Simulation summary

HSE06 run on cubic Sc₂CdO₄ (Fd3̄m, #227) finished: calculated E_g = 4.50 eV
r2SCAN run on rhombohedral OsLa₆O₁₂ (R3̄, #148) finished: rigidity modulus = 52 GPa, Young's modulus = 138 GPa
HSE06 run on perovskite NaSbO3 (Pnma) finished: magnetization M = 0.00 Bohr magnetons per atom
r2SCAN run on Sc3AuN (Imma) finished: incompressibility = 129 GPa
HSE06 run on pyroxene-type GaBiO₃ finished: calculated minimum vertical gap between the valence and conduction bands = 3.18 eV, theoretical density = 7.74 g/cm^3, energy above the lowest-energy combination of other phases = 15 meV/atom
G0W0 from r²SCAN run on cubic Os₂TaTi (Fm3̄m, #225) finished: hot-electron lifetime at 2 eV (G0W0) = 3.7 fs, inelastic mean free path of electrons at 2 eV from one-shot GW = 1.7 nm, inelastic mean free path of electrons at 5 eV from one-shot GW = 1.1 nm, G0W0 hole lifetime at 2 eV = 26.9 fs, inelastic scattering length of holes at 2 eV in the G0W0 approximation = 15.0 nm
optB86b-vdW run on W2Si (Fddd) finished: formation enthalpy = -0.13 eV/atom
r2SCAN run on orthorhombic MnBaS₂ (Pnma, #62) finished: absorption length at 30.4 nm (TDDFT) = 69.8 nm, absorption length at 58.4 nm (TDDFT) = 8.7 nm, reflectivity at 30.4 nm (TDDFT) = 0.38 %, reflectivity at 58.4 nm (TDDFT) = 12.2 %
HSE06 run on In2Si2O7 (C2/m), wavelength: 589 finished: HSE06 refractive index at 589 nm = 1.74, HSE06 birefringence at 589 nm = 0.063
AMSET without the carriers' screening of phonons (r²SCAN's bands fitted to HSE06's, with spin-orbit coupling) run on tetragonal ZnAg₂SiTe₄ (I4̄, #82) finished: Seebeck coefficient calculated with AMSET at 600 K and an electron concentration of 10¹⁹ cm⁻³ = -206 uV/K, electron POP scattering rate at 600 K (undoped crystal) = 37.7 per ps
r²SCAN+rVV10 run on trigonal InGeSe₃ (P3̄1m, #162) finished: lattice contribution to the thermal conductivity at 300 K, maximized over direction (Boltzmann equation, r2SCAN functional) = 4.53 W m-1 K-1
r2SCAN run on monoclinic scandium pyrogermanate (010) surface (P2₁/c, #14) finished: VBM depth below vacuum = 7.72 eV
r²SCAN, quasi-harmonic to first order run on Sc6FeAl2 (Fm-3m) finished: mean linear thermal expansion coefficient at 300 K from r2SCAN = 12.7 ×10⁻⁶ K⁻¹, mean α_L (r²SCAN, 300–1000 K) = 13.7 ×10⁻⁶ K⁻¹, r2SCAN-calculated mean Grüneisen constant at 300 K = 1.28, r2SCAN thermal pressure coefficient at 300 K = 2.39 MPa/K
r²SCAN with the gap of HSE06, with independent particles run on orthorhombic VZn₂O₄ (Imma, #74) finished: thin-film extinction coefficient (k) at λ = 193 nm = 0.61, 193 nm refractive index (RI) of the film = 2.16
HSE06 run on beta-niobium oxynitride finished: volume per atom = 10.6 Å³/atom [measured: volume = 10.65 Å³/atom (diffraction)]
r2SCAN run on orthorhombic Sc₂KF₇ (Cmmm, #65) finished: volume per atom = 14.0 Å³/atom
r2SCAN run on Sr3Ni2Cu4P6 (Immm) finished: theoretical density = 5.42 g/cm^3, energy above the lowest-energy combination of other phases = 41 meV/atom, energy of cohesion = 4.08 eV/atom, D(E_F) = 0.37 per eV per atom
the Boltzmann equation for a metal (on r²SCAN's electron-phonon coupling, with PBEsol's spin-orbit correction) run on orthorhombic Zn₂PtCa (Cmcm, #63), spin-orbit: if heavy finished: phonon-limited electrical resistivity at 300 K (r2SCAN, including any spin-orbit correction) = 39.60 μΩ·cm, lowest principal value of ρ_e-ph at 300 K from r2SCAN with any correction for spin-orbit interaction = 27.47 μΩ·cm, ratio of worst-direction to best-direction resistivity in r2SCAN, after any SOC correction = 3.28, electron MFP at 300 K (r²SCAN, incl. SOC correction if any) = 4.8 nm, electron mean free time in the Drude model at 300 K = 6.63 fs, r2SCAN square-wire resistivity ρ (w = 8 nm, T = 300 K, any SOC correction included) = 39.7 μΩ·cm
HSE06 run on Mg2C3 (Pnnm) finished: volume per atom = 12.5 Å³/atom
r2SCAN run on SrNbO3 (Pnma) finished: variation of reflectance R with polarisation at 633 nm = 5 points, mean imaginary relative permittivity ε″ due to interband transitions in the 800–2500 nm range = 0.3, mean absorption cross section per unit volume of a small sphere in water at wavelengths from 700 to 1350 nm = 51.9 μm² per μm³, mean absorption cross section per unit volume of a small sphere in water at wavelengths from 400 to 700 nm = 10.2 μm² per μm³
r2SCAN run on hexagonal Zr₄SiC₂ (P6₃/mmc, #194) finished: formation enthalpy = -0.77 eV/atom
r2SCAN run on ZnAs2 (P21/c) finished: volume per atom = 23.3 Å³/atom [measured: volume = 23.29 Å³/atom (diffraction)]
r2SCAN run on tetragonal Ga₂MgSiN₄ (110) surface (I4̄2m, #121) finished: surface energy per unit area = 2.15 J/m²
r²SCAN+U run on tetragonal CrLi₂F₆ (P4₂/mnm, #136) finished: calculated E_g = 0.98 eV